At the PET-OMat-S (machine-learned potential) level, hexagonal magnesium boron nitride ((10-10) in-plane biaxial strain of -0.8%) shows a volume of 12.6 Å3/atom. Measurements on unstrained Mg3BN3 (P63/mmc) find a volume of 12.46 Å³/atom (diffraction).
At the HSE12 level, Sr2CuS3 in #71 shows a volume of 23.6 Å3/atom.
According to BEEF-vdW, CrFeCoSi in #216 has a volume of 11.1 Å3/atom.
According to GGA-PBEsol, Na2SnZrS4 in #10 has a volume of 21.4 Å3/atom.
According to SCAN+rVV10, BaSnF6 in Fm-3m has a volume of 23.4 Å3/atom.
According to GGA-PBEsol, Cs2KWF6 in Fm-3m has a volume of 19.1 Å3/atom.
At the BEEF-vdW level, LaZrPd2 in P4/mmm shows a volume of 22.1 Å3/atom.
According to PET-OMAD-S (machine-learned potential), InGa3Al2P6 in #25 has a volume of 21.0 Å3/atom.
At the vdW-DF-cx level, CsRbLi2Te2 in #99 shows a volume of 33.5 Å3/atom.
At the PET-OMat-S (machine-learned potential) level, titanite-type CaGe2O5 in #15 (uniaxially strained by -3% along [010]) shows a volume of 11.7 Å3/atom. In experiments on unstrained CaGe2O5 (P1), the volume is 11.28 Å³/atom (diffraction).
At the r²SCAN level, AgAlTe2 in I-42d (at 8 GPa) shows a volume of 27.1 Å3/atom. Measurements on AgAlTe2 (I-42d) at ambient pressure find a volume of 29.31 Å³/atom (diffraction).
At the r2SCAN+SOC level, Nb5Mo in #123 shows a volume of 17.5 Å3/atom.
According to SevenNet-0 (machine-learned potential), Cd2Hg3ZnS6 in #8 has a volume of 25.7 Å3/atom.
According to HSE, Pd4Ni in #139 (uniaxially strained by -2% along [110]) has a volume of 14.4 Å3/atom.
At the GGA-PBEsol level, BaSr3O4 in #221 ((001) in-plane biaxial strain of -1%) shows a volume of 17.7 Å3/atom.
At the LDA level, YGaN2 in #115 (uniaxially strained by -0.5% along [100]) shows a volume of 14.0 Å3/atom.
According to r²SCAN, Pd4NiAu in #123 has a volume of 14.7 Å3/atom.
At the r2SCAN+SOC level, Sr2IrPtGe6 in #38 shows a volume of 20.4 Å3/atom.
According to r2SCAN+D3(BJ), LiGeNO in Pmmn has a volume of 8.5 Å3/atom.
According to GGA-PBEsol, In6SbAs5 in #8 has a volume of 29.6 Å3/atom.
According to PET-OMAD-S (machine-learned potential), carobbiite (potassium fluoride) ((111) in-plane biaxial strain of +0.8%) has a volume of 18.9 Å3/atom. As measured, unstrained KF (Fm-3m) has a volume of 19.11 Å³/atom (diffraction).
At the PET-OMAD-S (machine-learned potential) level, HfV3P2 in #107 ((110) in-plane biaxial strain of +0.75%) shows a volume of 13.8 Å3/atom.
According to PBEsol+U, AuAl3As2Se2 in P-4m2 has a volume of 23.4 Å3/atom.
According to r²SCAN, PbSn2ZnS4 in #8 has a volume of 25.7 Å3/atom.